Crystal  Space group  System  Theory  Remark  Result  measured
Zn4Hg3MgS8  Pm  +1.5% uniaxial strain along [100]  GGA-PBEsol  -  longest Zn bond length in the first coordination shell 2.412 Å; strain averaged over the two transverse directions -0.498 %  -
NiPt2CoSi2  R3m  -  GGA-PBEsol  -  density of electronic states g(E) within roughly 0.2 eV on either side of the Fermi level 0.329 states/eV per atom  -
WZ indium phosphide  -  -  Vashishta (force field)  -  bulk modulus B0 68 GPa  InP (F-43m): bulk modulus = 71 GPa (from measured elastic constants)
delta-MoN  P63mc  +1% uniaxial strain along [0001]  GGA-PBE  doubtful  elastic strain energy 1.745 meV/atom  -
tetragonal strontium tungstate  -  -1.5% biaxial strain in the (001) plane  r²SCAN  -  mean atomic volume 15 A^3/atom  -
hcp aluminum  -  -  r²SCAN+D3(BJ)  -  Debye characteristic temperature from elastic data 457.5 K  Al (phase not stated): Debye temperature = 390 K (100 to 300 K, calorimetric, chosen to fit specific heat at 100-300 K)
MoTiTe4  P-6m2  +1.5% shear strain between [1-100] and [11-20]  rev-vdW-DF2  -  nearest-neighbor distance averaged over all atoms 2.752 Å; minimum distance from Mo to its nearest neighbors 2.741 Å; longest Mo bond length in the first coordination shell 2.753 Å  -
TaWS3Se  -  sheet, -1% uniaxial strain in its plane, at right angles to a shortest lattice vector  GGA-PBEsol  doubtful  work function Φ 5.6 eV  -
Si5C3  Cm  +2.25% shear strain between [001] and [010]  PET-MAD-S 1.6 (machine-learned potential)  -  elastic strain energy 2.467 meV/atom; stress in shear 2.944 GPa  -
CoCu5  P4/mmm  -  r²SCAN  -  total magnetic moment per atom 0.3 μB per atom  -
InAgNi  P3m1  +1% uniaxial strain along [1-100]  GGA-PBEsol  -  mean atomic volume 16 A^3/atom  -
AlGa3Sb4  P-43m  -2.4% uniaxial strain along [111]  PET-MAD-S 1.6+D3(BJ) (machine-learned potential)  -  mean atomic volume 28 A^3/atom  -
Ti3AlN  Pm-3m  at 3 GPa  PBEsol+U  without LO-TO splitting  highest phonon wavenumber at q = 0 (without LO–TO splitting) 651 cm-1  -
Al2Co  P-3m1  -  MEAM (force field)  doubtful: it relaxed to a cell whose proportions differ from the given one's by over 8%; without LO-TO splitting  highest phonon wavenumber at q = 0 (without LO–TO splitting) 375 cm-1  -
Co3Pt2Si10  I4/mmm  -1.5% biaxial strain in the (100) plane  GGA-PBEsol  -  mean atomic volume 14 A^3/atom  -
PbHgO3  R32  -1% biaxial strain in the (0001) plane  GGA-PBE  -  mean atomic volume 15 A^3/atom  -